DFT (r2SCAN) predicts that trigonal K₂CsI₃ [P-3m1] has a formation enthalpy of -1.8 eV atom⁻¹.
DFT-PBEsol gives CrB-type CoY [Cmcm] a volume per atom of 19 Å^3/atom.
hybrid DFT (HSE06) gives trigonal ordered In₀.₂₅Al₀.₇₅As₀.₅P₀.₅ [P3m1] (under uniaxial strain of -1% in the [11-20] direction) a calculated direct gap Eg,dir of 2.404 eV, an orientationally averaged effective hole mass (harmonic average) of 0.343 m_0, an energy difference ΔE with respect to the unstrained lattice of 0.829 meV/atom and a uniaxial stress (tension positive) of -1.165 GPa.
When SrHgGeSe4 (Ama2) is measured, the band gap is 2.42 eV (powder). DFT (r2SCAN) predicts that SrHgGeSe4 [Ama2] has a calculated band gap of 1.5 eV.